[r2SCAN meta-GGA] InB3Sb4 [Cm] (remark: without LO-TO splitting): highest-frequency Γ mode without LO–TO splitting = 574 1/cm
[r2SCAN meta-GGA] BaFe2C2 [I4/mmm], -1.5% biaxial strain in the (001) plane (remark: without LO-TO splitting): highest-frequency Γ mode without LO–TO splitting = 624 1/cm
[r2SCAN meta-GGA] ordered Ga0.2Al0.8N [I4/m], +1% uniaxial strain along [001] (remark: without LO-TO splitting): highest-frequency Γ mode without LO–TO splitting = 722 1/cm
[r2SCAN meta-GGA] Sr2GeSe4 [Ama2], -0.75% biaxial strain in the (001) plane (remark: without LO-TO splitting): highest-frequency Γ mode without LO–TO splitting = 286 1/cm
[MACE-MPA-0 (machine-learned potential)] Cu2NiPt [P4/mmm], on the lattice of Cu2NiCo (remark: without LO-TO splitting): highest-frequency Γ mode without LO–TO splitting = 290 1/cm
[DFT (PBEsol)] ordered Ta0.5Nb0.5SiC2 [P3m1] (remark: without LO-TO splitting): highest-frequency Γ mode without LO–TO splitting = 815 1/cm
[r2SCAN meta-GGA] ScGaN2 [P3m1], -4.5% uniaxial strain along [1-100], other dimensions held (remark: without LO-TO splitting): highest-frequency Γ mode without LO–TO splitting = 671 1/cm
[rVV10] aluminium monotelluride (AlTe) [Fm-3m], on the lattice of GaTe (remark: without LO-TO splitting): highest-frequency Γ mode without LO–TO splitting = 90 1/cm
[r2SCAN meta-GGA] Heusler TiPd2Sn [Fm-3m] (remark: without LO-TO splitting): highest-frequency Γ mode without LO–TO splitting = 180 1/cm
[HSE06 hybrid DFT] CoPS [Pmn21], -1% uniaxial strain along [100] (remark: without LO-TO splitting): highest-frequency Γ mode without LO–TO splitting = 505 1/cm
[DFT (PBEsol)] Fr2RbH3 [I4/mmm], -3% biaxial strain in the (100) plane, other dimensions held (remark: without LO-TO splitting): highest-frequency Γ mode without LO–TO splitting = 684 1/cm
[HSE06 hybrid DFT] VCuN [P4/nmm], at 12 GPa (remark: without LO-TO splitting): highest-frequency Γ mode without LO–TO splitting = 606 1/cm
[PET-OMat-S (machine-learned potential)] LiGa2Ge [P4/mmm] (remark: without LO-TO splitting): highest-frequency Γ mode without LO–TO splitting = 317 1/cm
[r2SCAN meta-GGA] SrPtF [R-3m] (remark: without LO-TO splitting): highest-frequency Γ mode without LO–TO splitting = 287 1/cm
[DFT (PBEsol)] CdPb2Zn2Se5 [R3m] (remark: without LO-TO splitting): highest-frequency Γ mode without LO–TO splitting = 205 1/cm
[DFT (PBEsol)] Na2CuAs [Cmcm], -1% uniaxial strain along [001] (remark: without LO-TO splitting): highest-frequency Γ mode without LO–TO splitting = 299 1/cm
[PET-OMat-S+D3(BJ) (machine-learned potential)] chalcopyrite CGSe, +0.75% biaxial strain in the (110) plane (remark: without LO-TO splitting): highest-frequency Γ mode without LO–TO splitting = 242 1/cm; vs expt.: unstrained CuGaSe2 (chalcopyrite, I-42d): highest zone-centre phonon 273 cm⁻¹ (single crystal, E mode, Raman)
[HISS] cadmium orthosilicate (Cd2SiO4) [I4/mmm], on the lattice of Sr2SiO4 (remark: without LO-TO splitting): highest-frequency Γ mode without LO–TO splitting = 623 1/cm
[DFT (PBEsol)] Ni4InSb [C2/m], on the lattice of Ni4AgSb (remark: without LO-TO splitting): highest-frequency Γ mode without LO–TO splitting = 280 1/cm
[r2SCAN meta-GGA] delta-Pd2Al3 [P-3m1] (remark: without LO-TO splitting): highest-frequency Γ mode without LO–TO splitting = 338 1/cm
[DFT (PBEsol)] La2Ag2O5 [C2/m] (remark: without LO-TO splitting): highest-frequency Γ mode without LO–TO splitting = 566 1/cm
[HSE06 hybrid DFT] Cu3Ga3SiSe8 [P-4] (remark: without LO-TO splitting): highest-frequency Γ mode without LO–TO splitting = 433 1/cm
[r2SCAN meta-GGA] Ta3Nb4 [I4/mmm], -1.6% biaxial strain in the (001) plane (remark: without LO-TO splitting): highest-frequency Γ mode without LO–TO splitting = 205 1/cm
[r2SCAN meta-GGA] CaB2TiO6 [R-3c] (remark: without LO-TO splitting): highest-frequency Γ mode without LO–TO splitting = 1231 1/cm
[DFT (PBEsol)] TaCo2B2 [I4/mmm], -2.25% biaxial strain in the (110) plane, other dimensions held (remark: without LO-TO splitting): highest-frequency Γ mode without LO–TO splitting = 755 1/cm
[r2SCAN+D3(BJ)] K3NaTe4O10 [Pm] (remark: without LO-TO splitting): highest-frequency Γ mode without LO–TO splitting = 834 1/cm
[HSE06 hybrid DFT] magnesium metaniobate (MgNb2O6) [C2/m] (remark: without LO-TO splitting): highest-frequency Γ mode without LO–TO splitting = 897 1/cm; vs expt.: MgNb2O6 (Pbcn): highest zone-centre phonon 906.8 cm⁻¹ (powder, doped, Raman)
[DFT (PBEsol)] RaSrSe2 [R-3m] (remark: without LO-TO splitting): highest-frequency Γ mode without LO–TO splitting = 141 1/cm
[CHGNet 0.3.0 (machine-learned potential)] yttrium orthoniobate (YNbO4) [P2/c], -2.4% uniaxial strain along [100] (remark: without LO-TO splitting): highest-frequency Γ mode without LO–TO splitting = 739 1/cm; vs expt.: unstrained YNbO4 (M fergusonite (monoclinic), C2/c): highest zone-centre phonon 815 cm⁻¹ (powder, Raman-active modes only, Raman spectroscopy)
[PET-OMAD-S (machine-learned potential)] Mg2Y3Sn [P-3m1] (remark: without LO-TO splitting): highest-frequency Γ mode without LO–TO splitting = 227 1/cm
[r2SCAN meta-GGA] SrLaAuSTe2 [Cmcm], +1.6% biaxial strain in the (001) plane (remark: without LO-TO splitting): highest-frequency Γ mode without LO–TO splitting = 242 1/cm
[r2SCAN meta-GGA] ordered In0.8Al0.2P0.6Sb0.4 [Imm2], at 6 GPa (remark: without LO-TO splitting): highest-frequency Γ mode without LO–TO splitting = 410 1/cm